Simulation summary

Crystal  Space group  Case  Method  Remark  Result  measured
zinc-blende CdSe  F-43m  +2.4% biaxial strain in the (110) plane, other dimensions held  HSE12s  -  electron band mass 0.11 m_0  CdSe (F-43m): electron mass 0.119 m_e (film, doped, 10.5 nm, 4.2 K, cyclotron resonance)
BaSrSbCl  R3m, No. 160  -  r²SCAN+rVV10+SOC  -  V/N 36.5 A^3/atom  -
Au5BiS4  P-1, No. 2  -  OFR2  -  computed E_gap 0.00 eV  -
NiHg3  Pm-3m, No. 221  -  LDA (VWN)  -  density of electronic states g(E) within roughly 0.2 eV on either side of the Fermi level 0.509 states/eV per atom; mean Fermi velocity ⟨vF⟩ 6.889 10⁵ m/s  -
Hf3ZrP4  P3m1, No. 156  -  GGA-PBEsol  -  formation energy per atom -1.40 eV atom⁻¹  -
UBi2O6  P-3m1, No. 164  (0001) biaxial strain, ε = +3%  mTASK  -  computed E_gap 1.87 eV  -
alpha-CsReO4  -  at 6 gigapascals  GGA-PBEsol  -  computed E_gap 4.32 eV  -
Fe3Co  P2/m  -  LDA (VWN)  -  density of electronic states g(E) within roughly 0.2 eV on either side of the Fermi level 0.852 states/eV per atom; mean Fermi velocity ⟨vF⟩ 3.197 10⁵ m/s; spin polarization near EF -5.96 %; maximum spin magnetic moment on a single atom 2.420 Bohr magnetons  -
TiCo6Ge6  P6/mmm  -3% uniaxial strain along [11-20]  GGA-PBEsol  -  density of electronic states g(E) within roughly 0.4 eV on either side of the Fermi level 0.809 states/eV per atom; energy difference ΔE with respect to the unstrained lattice 10.60 meV per atom; uniaxial tensile stress (negative in compression) -9.093 GPa  -
eriochalcite (H4CuO2Cl2)  -  at 2.5 gigapascals  r²SCAN+D3(BJ)  -  lattice parameter a 7.805 Å; b-axis lattice constant 3.570 Å; c-axis lattice parameter 7.010 Å; density 2.898 g/cc; mean nearest-neighbour distance 1.324 Å; minimum first-shell distance around Cl 2.061 Å  H4CuO2Cl2 (orthorhombic, Pmna) at ambient pressure: density 2.51 g/cm³ (298 K); H4CuO2Cl2 (Pmna): a = 8.055, b = 3.729, c = 7.367 Å (100 K, diffraction, on the paper's own axes)
PtRuGeSi  Pm, No. 6  -  SevenNet-0 (machine-learned potential)  doubtful: it relaxed to a cell whose proportions differ from the given one's by over 8%  B0 121 GPa  -
SnAs2O7  P63/m, No. 176  -  r²SCAN  -  mh* (harmonic average over directions) 2.519 m_0  -
Y5O7  C2/m  -  HSE  -  density of electronic states g(E) within roughly 0.4 eV on either side of the Fermi level 0.096 states/eV per atom  -
Hg5MgS3Se3  P3m1, No. 156  -  PET-OMat-S (machine-learned potential)  -  elastic stiffness constant C44 13.31 GPa; Poisson's ratio (Hill) 0.349; longitudinal sound velocity vl (polycrystalline) 3.116 km/s; transverse wave speed cT in a polycrystalline solid 1.501 km/s; elastic Debye temperature θD 165.0 K  -
C4H5NO4Te  P-1, No. 2  -  MGGAC  -  computed E_gap 2.04 eV  -
Y2MnS4  Fd-3m, No. 227  -  HSE  -  maximum spin magnetic moment on a single atom 4.295 Bohr magnetons  -
Pb2ZrTiO6  P4/mmm, No. 123  -  HSE  -  computed E_gap 2.89 eV  -
KSnH  P21/m  -  r²SCAN0  -  computed min. direct gap 1.624 eV  -
YP  Cmcm, No. 63  -  r²SCAN  -  V/N 22.5 A^3/atom  YP (Fm-3m): volume 22.69 Å³/atom (diffraction)
Ta2Se  C2/m  -  r²SCAN  doubtful: it includes the strain energy of another functional's geometry  formation energy per atom -0.47 eV atom⁻¹  -
Ta4Ru  I4/m  -  PBEsol+DMFT  -  largest persistent d-electron local moment in the paramagnet 0.057 Bohr magnetons; largest unscreened (instantaneous) d-shell local moment 1.510 Bohr magnetons; effective mass enhancement 1.015  -
Sn8GaN4  I4/m, No. 87  -  MACE-MPA-0 (machine-learned potential)  without LO-TO splitting  highest optical phonon frequency at Γ 474 cm^-1  -
YInOTe2  P4/nmm, No. 129  -  r²SCAN  -  formation energy per atom -1.79 eV atom⁻¹  -
Ti3W3Al2C4  P3m1  +1.6% uniaxial strain along [0001]  DFT-LDA  -  V/N 11.9 A^3/atom  -
Ni3Sb  I4/mmm  -  PET-OMat-S (machine-learned potential)  without LO-TO splitting  highest optical phonon frequency at Γ 239 cm^-1  -
MgVF6  R-3, No. 148  -  GGA-PBEsol  -  magnetic moment 0.12 μB/atom  -
Zn2Sb2O7  C2/m, No. 12  -  GW (G₀W₀@HSE06)  -  computed min. direct gap 4.545 eV  -
Ag4SiCSe6  Pm  -  WC  doubtful: it includes the strain energy of another functional's geometry  formation energy per atom 0.14 eV atom⁻¹  -
Ru2NiSi2  P3m1, No. 156  -  OFR2  -  density of electronic states g(E) within roughly 0.2 eV on either side of the Fermi level 0.851 states/eV per atom  -
V3SnGe5  C2, No. 5  -  r²SCAN  -  formation energy per atom -0.04 eV atom⁻¹  -
VWMoPd  P4mm, No. 99  ordered P4mm structure with 43% unlike-atom pairs  SOGGA  -  density of electronic states g(E) within roughly 0.4 eV on either side of the Fermi level 0.690 states/eV per atom  -
NiAgGa4  P4/mmm, No. 123  uniaxial [001] strain of -3%, laterally clamped  BEEF-vdW  doubtful  energy difference ΔE with respect to the unstrained lattice 4.744 meV per atom  -